Formula; Symmetry; Theory; ΔHf [eV atom⁻¹]; experiment
Ca7La4Ge6; C2/m, no. 12; r²SCAN; -0.71; -
SrRu2O8; I-4; r²SCAN; -1.28; -
VO[BO2(OH)2]; P-1, no. 2; r2SCAN+U+rVV10; -1.92; -
HgSe; Pnma; rev-vdW-DF2; -0.11; HgSe (sphalerite, F-43m): formation enthalpy -58.6 kJ/mol
La2SnSb2Se3; P4/nmm; PBEsol; -1.26; -
β-Ba2TiO4; -; r2SCAN+U; -3.30; formation enthalpy -2243 kJ/mol
Mg18GeSe6S13; R3, no. 146; r2SCAN+rVV10; -1.53; -
La11Se8S8; C2, no. 5; r²SCAN; -2.40; -
Cd2Zn4(NH2)3F9; Pmn2_1, no. 31; HSE06; -1.52; -
CsTi9AlSn2Sb4; P-6m2, no. 187; r2SCAN+rVV10; -0.36; -
La6NbO12; R-3, no. 148; PBEsol; -3.28; -
Ca15GeSi16N32; P1, no. 1; r2SCAN+rVV10; -1.44; -
Ca2DyTaO6; P21/c; r²SCAN; -3.48; -
Ti4Au3N2; P6_3/mmc, no. 194; r²SCAN; -1.10; -
Zr3CoSi3; C2/m, no. 12; r²SCAN; -0.92; -
CsAlSe2; C2/c, no. 15; r²SCAN; -1.39; -